Simulation summary

NaBiTi2O6 in C2/m, -2% biaxial strain in the (100) plane
functional: GGA-PBE
energy difference ΔE with respect to the unstrained lattice: 6.089 meV per atom
mean in-plane stress σ_∥ (positive = tensile): -2.935 GPa

orthorhombic Au₂KBr₃ in Cmcm, no. 63
functional: PBE+D3
electron effective mass m*: 0.83 mₑ

trigonal AlBi₂CuSe₅ in P3m1, no. 156
functional: PBE+D3(BJ)
E_f: -0.37 eV per atom

tetragonal V₂CdO₄ in I4₁/a, no. 88
functional: r²SCAN
net magnetic moment μ: 0.57 μB per atom

LiNbO3-type lithium metatantalate, -1% uniaxial strain along [11-20]
functional: LDA
V/N: 10.1 A^3/atom
lab value: unstrained LiTaO3 (R3c): volume = 10.57 Å³/atom (293 K, diffraction)

LiPdGa2 in Fm-3m, at 5 GPa
functional: PET-OMat-S (machine-learned potential)
remark: without LO-TO splitting
highest-frequency Γ mode without LO–TO splitting: 368 cm-1

ilmenite-type manganese metagermanate in R3̄, no. 148, -3.6% uniaxial strain along [0001], other dimensions held
functional: r²SCAN
mean nearest-neighbour (NN) spacing: 1.903 angstrom
shortest O–X distance (X in the first shell): 1.864 angstrom
largest O–ligand distance in the first coordination shell: 2.058 angstrom

Ti3W3C5 in Cm, +2.4% biaxial strain in the (001) plane
functional: optB88-vdW
calculated energy gap: 0.00 eV